First-principles data

crystal & space group & system & theory & volume [Å³ per atom] & lab value \\
\hline
Ba1 Cd1 Mo1 O6 Sr1 & F$\bar{4}$3m, no. 216 & - & vdW-DF-C09 & 14 & - \\
C2 Hf1 N2 Zr3 & Cmmm, no. 65 & - & r²SCAN+SOC & 12 & - \\
SrMgGa4 & P-6m2 & - & DFT (PBEsol) & 21 & - \\
B1 Cd2 Cl1 N2 & C2/c, no. 15 & - & HSE06 hybrid DFT & 18 & - \\
C2 Mo1 W1 & P$\bar{1}$, no. 2 & - & r²SCAN-L & 11 & - \\
Hf3NbS8 & P-3m1 & - & DFT-LDA & 20 & - \\
Hg2InAlBr4 & Cm & - & DFT (PBEsol) & 32 & - \\
LiIn3Mn4Sn4 & I4mm & - & DFT (PBEsol) & 20 & - \\
HfZr3Pt2 & P4mm & - & r2SCAN meta-GGA & 20 & - \\
GaAl2P2Sb & I-4m2 & at 3 GPa & r2SCAN meta-GGA & 22 & - \\
Ag8 Ge1 & I4/mmm, no. 139 & - & vdW-DF-cx & 17 & - \\
Ge2 Ir1 Mg4 Rh1 & P$\bar{6}$m2, no. 187 & - & DFT (PBEsol) & 17 & - \\
B8 Cd1 Mg3 & P6/mmm, no. 191 & - & r2SCAN meta-GGA & 10 & - \\
Bi1 Sb1 Zr2 & R3m, no. 160 & - & PET-MAD-S 1.6 (machine-learned potential) & 26 & - \\
Au2 La1 Mg1 Zn2 & P$\bar{3}$m1, no. 164 & - & revTPSS & 20 & - \\
Hg3 Mg1 S2 Se2 & R3m, no. 160 & - & AM05 & 27 & - \\
trirutile zinc tantalate & - & uniaxial [001] strain of +3% & DFT (PBEsol) & 12 & unstrained ZnTa2O6 (Pbcn): volume 11.32 Å³/atom (diffraction) \\
Se1 Te1 Y2 & R3m, no. 160 & uniaxial [11$\bar{2}$0] strain of +1.5% & HSE06 hybrid DFT & 26 & - \\
Hg3 Te4 Zn1 & Amm2, no. 38 & P = 4 GPa & r²SCAN+D4 & 31 & - \\
Cu1 Ir1 Pt2 & Pmmm, no. 47 & - & DFT (PBEsol) & 14 & - \\
Cd1 H2 O2 & Cm, no. 8 & - & MACE-MPA-0 (machine-learned potential) & 10 & volume 9.85 Å³/atom (diffraction) \\
Ga2 Ir1 Sc1 & Cmcm, no. 63 & - & DFT-LDA & 16 & - \\
Co4 Mo1 Si6 W1 & I4/mmm, no. 139 & - & PET-OMat-S (machine-learned potential) & 12 & - \\
As4 Ir4 Se3 Te1 & R3, no. 146 & - & optB88-vdW & 19 & - \\